First-principles data

Compound & Symmetry & System & Method & Remark & Result & experimental value \\
\hline
lithium beryllium phosphide (LiBeP) & P4/nmm & (001) plane strained biaxially by +1.5% & PET-OMAD-S (machine-learned potential) & - & volume 13.1 Å³ per atom & unstrained LiBeP (P4/nmm): volume 13.15 Å³/atom (diffraction) \\
nickel monosilicide (NiSi) & Pmmn & - & GGA-PBEsol & without LO-TO splitting & highest zone-center phonon frequency 413 cm⁻¹ & NiSi (Pnma): highest zone-centre phonon 398 cm⁻¹ (film, Raman scattering at room temperature) \\
intermetallic Ti4CoAl7 & Imm2 & - & GGA-PBE & - & density of states within about 0.4 eV of the Fermi level 0.627 states/eV per atom & - \\
LiBiTeO6 & Imma & - & MACE-MPA-0 (machine-learned potential) & - & formation energy -1.13 eV per atom & - \\
GaAl4P5 & R3m & - & GGA-PBE & - & mean electron effective mass 0.35 electron masses & - \\
Sn4S2SeTe & Pm & -1.5% biaxial strain in the (001) plane & DFT-LDA & - & theoretical band gap 0.00 eV & - \\
O6SiTiZn2 & P4/mmm & - & SevenNet-l3i5 (machine-learned potential) & - & bulk modulus 210 GPa & - \\
NbC & Fm-3m & on the lattice of VC & PET-MAD-S 1.6 (machine-learned potential) & without LO-TO splitting & highest zone-center phonon frequency 771 cm⁻¹ & - \\
AlBNP & P-6m2 & +4.5% shear strain between [1-100] and [11-20] & PBE+D3(BJ) & doubtful & static dielectric constant 16.1 & - \\
intermetallic MoAg & Cmmm & - & r²SCAN & - & density of states within about 0.2 eV of the Fermi level 0.657 states/eV per atom; mean Fermi velocity 5.770 10⁵ m/s & - \\
copper thallium selenide (Cu2TlSe2) & I4/mmm & - & TPSS & - & density of states within about 0.2 eV of the Fermi level 0.468 states/eV per atom & - \\
lutetium aluminum zirconium oxide (LuAlZrO5) & Amm2 & at 6 GPa & HSE & - & theoretical band gap 5.31 eV & - \\
strontium cadmium fluoride (SrCd2F6) & P-3m1 & - & GGA-PBEsol & - & bulk modulus 94 GPa & - \\
Ge4Si2Ta3 & C222 & uniaxial strain ε = -1% along [001] & r²SCAN & - & lattice constant a 4.920 Å; lattice constant b 8.521 Å; lattice constant c 6.613 Å; density 10.66 g/cm³; mean distance to the nearest neighbour 2.585 Å; shortest distance from Ta to its first shell of neighbours 2.604 Å & - \\
indium gallium aluminum phosphide (InGaAl2P4) & Pm & uniaxial strain ε = +1.5% along [010] & HSE06@PBE & - & theoretical band gap 2.18 eV & - \\
AsB4N2P & P1 & uniaxial strain ε = -1% along [001] & GGA-PBE & - & density of states within about 0.2 eV of the Fermi level 0.117 states/eV per atom; energy relative to the unstrained cell 0.633 meV/atom; uniaxial stress, positive in tension -2.084 GPa & - \\
SiGe & R-3m & - & HSE & - & theoretical smallest direct gap 1.218 eV & - \\
LiMgFeF6 & P-31c & - & PBE+U & - & lattice constant a 5.029 Å; lattice constant c 9.020 Å & - \\
aluminum indium nitride (Al5InN6) & P31m & (0001) plane strained biaxially by +3% & GGA-PBE & - & energy relative to the unstrained cell 23.85 meV/atom; mean in-plane stress, positive in tension 10.61 GPa & - \\
Li2RhPtGa4 & R-3m & +2% biaxial strain in the (0001) plane & CHGNet 0.3.0 (machine-learned potential) & - & energy relative to the unstrained cell 2.786 meV/atom; mean in-plane stress, positive in tension 1.321 GPa & - \\
Sc3AlN4 & Pmmm & - & r²SCAN & - & volume 10.7 Å³ per atom & - \\
AlCuSSe & R3m & -2.25% biaxial strain in (11-20), no Poisson relaxation & PBEsol+D3(BJ) & doubtful: the gap is so narrow that the bands may be crossed or inverted & theoretical smallest direct gap 0.662 eV & - \\
ruthenium mercury carbide (Ru3HgC) & Pm-3m & - & LAK & - & net magnetic moment 0.55 μB per atom & - \\
PdTe2 & P-3m1 & - & GGA-PBEsol & - & volume 24.5 Å³ per atom & volume 23.90 Å³/atom (113 K, diffraction) \\